Cs3SO4F (I4/mcm, tetragonal) by DFT-PBEsol → enthalpy of formation -2.1 eV atom⁻¹
SrRuFeP2 (I-4m2, tetragonal) by PBEsol+DMFT → maximum dynamically screened moment of a d shell in the paramagnetic state 0.227 μB, maximum equal-time d-shell moment 1.720 μB, mass enhancement factor 1.280
ordered Ru3Al2Si0.5Ge0.5 (C2/m, monoclinic), +0.5% uniaxial strain along [100] by SevenNet-0 (machine-learned potential) → elastic strain energy 0.137 meV/atom, uniaxial tensile stress (negative in compression) 0.698 GPa
ZrTaNb6 (Amm2, orthorhombic) by DFT (r2SCAN) → Debye temperature Θ_D from the average sound velocity 228.7 K
Zr2IrNi3Si4 (P-4m2, tetragonal) by TPSS → near-Fermi-level density of states (DOS, window half-width ≈ 0.2 eV) 0.407 states/eV per atom
Ni5CuP (P4/mmm, tetragonal) by DFT-PBEsol → V/N 11 Å³/atom
Co3CuAl4 (P2/m) by DFT-PBEsol → V/N 12 Å³/atom
Hf2Ti2Cd2AlGa (Pmm2) by SevenNet-0 (machine-learned potential) (remark: without LO-TO splitting) → highest-frequency Γ mode without LO–TO splitting 295 cm⁻¹
Ti4CdSiC2 (P-6m2) by DFT (r2SCAN) → near-Fermi-level density of states (DOS, window half-width ≈ 0.2 eV) 0.398 states/eV per atom
tetragonal SrHfO3 by r2SCANh → calculated smallest valence-to-conduction band gap at the same k-point 5.549 eV; vs expt.: SrHfO3 (Pnma): band gap 6.1 eV (film, spectroscopic ellipsometry)
CoRh3Sb4S4 (R3, rhombohedral) by GW (G0W0 from r2SCAN) → calculated smallest valence-to-conduction band gap at the same k-point 1.779 eV
Na3CrO4 (I-42m, tetragonal) by DFT-PBEsol → enthalpy of formation -1.8 eV atom⁻¹
C12H10Br2CdN2O4 (P-1) by r2SCAN+D3(BJ) → calculated smallest valence-to-conduction band gap at the same k-point 2.415 eV
Ga3NAs2 (I-4m2, tetragonal) by PBEsol+D3 (remark: without LO-TO splitting) → highest-frequency Γ mode without LO–TO splitting 442 cm⁻¹
In4Al2NAs5 (P3m1, trigonal) by hybrid DFT (HSE06) → calculated bandgap energy 0.0 eV
LuSeCl (Pmmn, orthorhombic) by r2SCAN+D3(BJ) (remark: doubtful) → effective mass of electrons 1.44 m_e